When In2AlP3 (Cmc21) is calculated with r2SCAN (remark: without LO-TO splitting), the highest-frequency Γ mode without LO–TO splitting is 426 1/cm.
We ran HSE06 on Al2Se3 (Cc) ((001) in-plane biaxial strain of -1%) and found that its computed Eg (direct) is 2.936 eV, its total energy per atom referenced to zero strain is 1.000 meV/atom and its direction-averaged in-plane stress σip (positive for tension) is -0.651 GPa. Experiment gives unstrained Al2Se3 (Cc) a band gap of 3.1 eV.
When V6CN5 (Amm2) is calculated with PBEsol, the B0 is 305 GPa.
We ran r2SCAN on Li3NbO4 (I4/mmm) and found that its computed band gap is 1.7 eV.
When LaMnGa (P4/nmm) is calculated with WC (remark: not the ground state; doubtful: it includes the strain energy of another functional's geometry), the formation energy from the elements is -0.2 eV atom⁻¹.
When ordered Ge0.875Si0.125 (Cm) (strained +6.75% in shear between [100] and [010]) is calculated with HSE06, the computed band gap is 0.4 eV.
When WGeSi (F222) is calculated with HSE06 (remark: doubtful: it includes the strain energy of another functional's geometry), the formation energy from the elements is 0.0 eV atom⁻¹.
We ran HSE06 on LaIr5Al2 (I4/mmm) (on the lattice of LaPt5Al2) and found that its N(E) within ~0.2 eV of EF is 0.436 states/eV per atom.
We ran GFN1-xTB (tight binding) on Ga2AlP3 (I-4m2) and found that its cell volume per atom is 22 Å³ per atom.
When Ti2PdSb3 (P-4m2) (in the Hf2PdSb3 lattice) is calculated with r2SCAN, the mean nearest-neighbour distance is 2.892 Å and the average Ti-site bond length (9 nearest neighbors) is 2.982 Å.
We ran HSE06 on Ta3VW4 (Cmmm) and found that its computed band gap is 0.0 eV.
We ran EAM (force field) on ordered Ta5Mo0.5W0.5 (C2/m) ((001) in-plane biaxial strain of +1.5%) and found that its lowest q = 0 optical phonon frequency ν_opt (minus sign if imaginary) is 72.28 1/cm.